Calculated properties

Q: What does hybrid DFT (HSE06) give for LaGa2BO6 (space group R32)?
A: The calculated smallest direct gap is 3.063 eV.

Task: estimate the DFT-PBEsol result for the Pd-In compound PdIn (space group Pm-3m) (-2% uniaxial strain along [110]).
Answer: V/N 17.0 Å^3/atom

Q: What does DFT-PBEsol give for Ba2TaSnO6 (barium tantalum tin oxide) (space group P4/mmm)?
A: The near-Fermi-level density of states (DOS, window half-width ≈ 0.2 eV) is 0.091 states/eV per atom.

Q: What does DFT (r2SCAN) give for ordered Ta0.2Nb0.8As (space group C2/m)?
A: The As-site bond length averaged over the 6 nearest neighbours is 2.712 Å.

Q: What does DFT (r2SCAN) give for KTlI2 (potassium thallium iodide) (space group P-3m1)?
A: The Debye characteristic temperature from elastic data is 105.4 K.

Q: What does DFT-PBE give for EuCo2Ge2 (europium cobalt germanide) (space group I4/mmm)?
A: The magnetization M is 1.39 μB per atom.

Task: estimate the MEAM (force field) result for AlN (aluminum nitride) (+2.4% uniaxial strain along [11-20]).
Answer: V/N 10.5 Å^3/atom
In experiments on unstrained AlN (P63mc), the volume is 10.43 Å³/atom (diffraction).

Q: What does DFT-PBE give for the Cd-Bi compound Cd3Bi2 (space group Pn-3m)?
A: The V/N is 34.7 Å^3/atom.

Q: What does DFT-PBEsol give for ordered W0.5Mo0.5PCl (space group P-6m2)?
A: The near-Fermi-level density of states (DOS, window half-width ≈ 0.2 eV) is 0.687 states/eV per atom.

Task: estimate the DFT (LDA) result for the Li-Au-Ag-Sn compound Li2AuAgSn2 (space group P-6m2) (+1% biaxial strain in the (0001) plane).
Answer: lattice parameter a 4.679 Å, unit-cell parameter c 5.906 Å, volumetric mass density 8.246 g/cm^3, average nearest-neighbor distance 2.780 Å, shortest Sn–X distance (X in the first shell) 2.701 Å and longest Sn bond length in the first coordination shell 3.083 Å

Task: estimate the HSE06@PBE result for KLiNb2O6 (space group R3).
Answer: calculated energy gap 4.57 eV

Q: What does DFT-PBEsol give for the Sc-Ta-Pt compound ScTaPt2 (space group Amm2)?
A: The lattice parameter a is 4.538 Å, the b lattice parameter is 2.897 Å, the unit-cell parameter c is 10.25 Å, the volumetric mass density is 15.19 g/cm^3 and the average nearest-neighbor distance is 2.682 Å.

Task: estimate the PBEsol+D3(BJ) result for GaBP2 (space group P-4m2) (at 5 GPa) (remark: doubtful: the gap is so narrow that the bands may be crossed or inverted).
Answer: calculated smallest direct gap 0.553 eV

Q: What does rev-vdW-DF2 give for ordered W0.5Mo0.5S2 (space group P-6m2) (remark: without LO-TO splitting)?
A: The highest Γ-point phonon frequency is 460 1/cm.

Task: estimate the PET-OMAD-S (machine-learned potential) result for ordered Mg0.5Zn0.5Al2O4 (space group F-43m) (+2.4% biaxial strain in the (001) plane).
Answer: V/N 9.7 Å^3/atom

Q: What does MEAM (force field) give for the Mn-Fe-Co compound MnFe6Co (space group P4/mmm) (P4/mmm order with 100% unlike pairs)?
A: The V/N is 11.7 Å^3/atom.

Task: estimate the DFT (LDA) result for CoPd (space group R-3m).
Answer: near-Fermi-level density of states (DOS, window half-width ≈ 0.2 eV) 1.099 states/eV per atom, avg. Fermi velocity v_F 3.562 10⁵ m/s, spin polarization ratio near the Fermi energy -73.55 % and largest on-site spin moment 1.918 μ_B
In experiments on CoPd (alloy, Fm-3m), the ordered moment is 2 μB (for Co, neutron diffuse scattering).

Task: estimate the SevenNet-l3i5 (machine-learned potential) result for ScBa2TaO6 (scandium barium tantalum oxide) (space group Pmm2).
Answer: lowest zone-center optical phonon frequency (negative if imaginary) -100.6 1/cm

Task: estimate the PBE+U result for Ba2WVO6 (space group Fm-3m).
Answer: V/N 14.0 Å^3/atom

Task: estimate the DFT-PBE result for the Ta-V-Ir compound TaVIr2 (space group P4/mmm).
Answer: near-Fermi-level density of states (DOS, window half-width ≈ 0.2 eV) 0.915 states/eV per atom and avg. Fermi velocity v_F 4.151 10⁵ m/s

Q: What does DFT-PBEsol give for chalcopyrite ZnSiAs2 (space group I-42d)?
A: The V/N is 21.3 Å^3/atom.

Task: estimate the DFT-PBE result for CaCd2ZnO4 (space group P1).
Answer: V/N 16.0 Å^3/atom

Q: What does PW91 give for Sr2CrReO6 (space group Fm-3m) (remark: doubtful)?
A: The near-Fermi-level density of states (DOS, window half-width ≈ 0.2 eV) is 0.255 states/eV per atom, the spin polarization ratio near the Fermi energy is -99.99 % and the largest on-site spin moment is 2.325 μ_B.

Q: What does rSCAN give for TaRuC2 (tantalum ruthenium carbide) (space group P-6) (remark: doubtful: it includes the strain energy of another functional's geometry)?
A: The formation energy per atom is 0.35 eV atom⁻¹.

Task: estimate the DFT-PBEsol result for In5N2P3 (space group Imm2).
Answer: lattice parameter a 3.883 Å, b lattice parameter 19.80 Å, unit-cell parameter c 5.423 Å, volumetric mass density 5.536 g/cm^3, average nearest-neighbor distance 2.310 Å and shortest P–X distance (X in the first shell) 2.490 Å

Q: What does DFT (r2SCAN) give for ordered ScIn0.5Al0.5O3 (space group P-6m2)?
A: The formation energy per atom is -3.10 eV atom⁻¹.

Q: What does rev-vdW-DF2 give for ordered MoS0.25Te1.75 (space group Pm) (+1.2% shear strain between [100] and [001])?
A: The average nearest-neighbor distance is 2.651 Å, the shortest Te–X distance (X in the first shell) is 2.719 Å and the longest Te bond length in the first coordination shell is 2.757 Å.

Q: What does DFT-PBEsol give for cubic perovskite YAlO3?
A: The single-crystal elastic constant C44 is 151.4 GPa.

Task: estimate the DFT (r2SCAN) result for TaNbP2 (space group Imm2) (+1% biaxial strain in the (001) plane).
Answer: V/N 16.0 Å^3/atom

Task: estimate the SevenNet-l3i5 (machine-learned potential) result for MoSn2 (space group P6222) (-1.6% biaxial strain in the (0001) plane) (remark: without LO-TO splitting).
Answer: highest Γ-point phonon frequency 181 1/cm

Q: What does PET-OMAD-S (machine-learned potential) give for SnSi4C5 (space group P3m1)?
A: The single-crystal elastic constant C44 is 117.6 GPa.

Task: estimate the rigid-ion Morse (force field) result for MgAl2O4 (magnesium aluminum oxide) (space group R3m) (-1.5% biaxial strain in the (0001) plane).
Answer: strain energy per atom 5.754 meV atom⁻¹ and mean in-plane stress σ_∥ (positive = tensile) -6.760 GPa